With PBEsol, we obtain for UNaK2I6 (Fm-3m, cubic) a largest local spin magnetic moment μ_spin of 2.771 μ_B. With LAK, we obtain for Cd3MnMg4S4Te4 (Cm, monoclinic) (+3% uniaxial deformation along [010]) a largest local spin magnetic moment μ_spin of 4.431 μ_B. With r²SCAN, we obtain for a two-dimensional structure of cupric chloride a largest local spin magnetic moment μ_spin of 0.551 μ_B. With M08-SO, we obtain for FeBaSO6 (P312, trigonal) a largest local spin magnetic moment μ_spin of 2.351 μ_B. With HSE06, we obtain for TiCaF5 (Immm, orthorhombic) (remark: not the ground state) a largest local spin magnetic moment μ_spin of 0.903 μ_B. With HSE06, we obtain for wolframite nickel(II) tungstate (uniaxial [010] strain of +4.5%, laterally clamped) a largest local spin magnetic moment μ_spin of 1.758 μ_B, a total energy per atom referenced to zero strain of 15.32 meV per atom and a tension-positive uniaxial stress of 9.917 GPa. In the lab, NiWO4 (P2/c) shows an ordered moment of 2.25 μB (for Ni, by neutron diffraction, on a single crystal). With r2SCAN+D3(BJ), we obtain for PtVTiS6 (Cm, monoclinic) (-3% (010) biaxial strain, out-of-plane dimension fixed) a largest local spin magnetic moment μ_spin of 1.168 μ_B, a total energy per atom referenced to zero strain of 13.30 meV per atom and an avg. in-plane stress (+ = tension) of -3.966 GPa. With r²SCAN, we obtain for V2ErTl3O8 (P-3m1, trigonal) a largest local spin magnetic moment μ_spin of 2.927 μ_B. Calculations on Cu2USr2S5 (C2/m, monoclinic) with PBEsol yield a largest local spin magnetic moment μ_spin of 1.948 μ_B. With HSE06, we obtain for WRh2MnO8 (Cmmm, orthorhombic) (-3.6% (100) biaxial strain, out-of-plane dimension fixed) a largest local spin magnetic moment μ_spin of 2.883 μ_B. With PBEsol+SOC, we obtain for manganese(II) hexafluorotitanate (Fm-3m, cubic) a largest local spin magnetic moment μ_spin of 4.517 μ_B and a max. abs. orbital moment on a single atom of 0.001 μ_B. Calculations on WMnPbO6 (P312, trigonal) with DSH yield a largest local spin magnetic moment μ_spin of 3.301 μ_B. Calculations on MnAl2TiO6 (R3) (+0.5% biaxial strain in the (0001) plane) with HSE06 (remark: not the ground state) yield a largest local spin magnetic moment μ_spin of 4.319 μ_B, a total energy per atom referenced to zero strain of 0.751 meV per atom and an avg. in-plane stress (+ = tension) of 2.519 GPa. Calculations on CsCrTe2 (R3m) with PBEsol+SOC yield a largest local spin magnetic moment μ_spin of 3.080 μ_B and a max. abs. orbital moment on a single atom of 0.036 μ_B. Calculations on Ni4CaSrF12 (C2/m, monoclinic) with B1WC yield a largest local spin magnetic moment μ_spin of 1.754 μ_B. Calculations on SnFeMg (P4/nmm, tetragonal) (all spins aligned parallel) with PBEsol yield a largest local spin magnetic moment μ_spin of 2.278 μ_B, an electronic density of states near the Fermi level (within about 0.4 eV) of 0.747 states/eV per atom and a spin polarisation in the vicinity of the Fermi level of -35.36 %.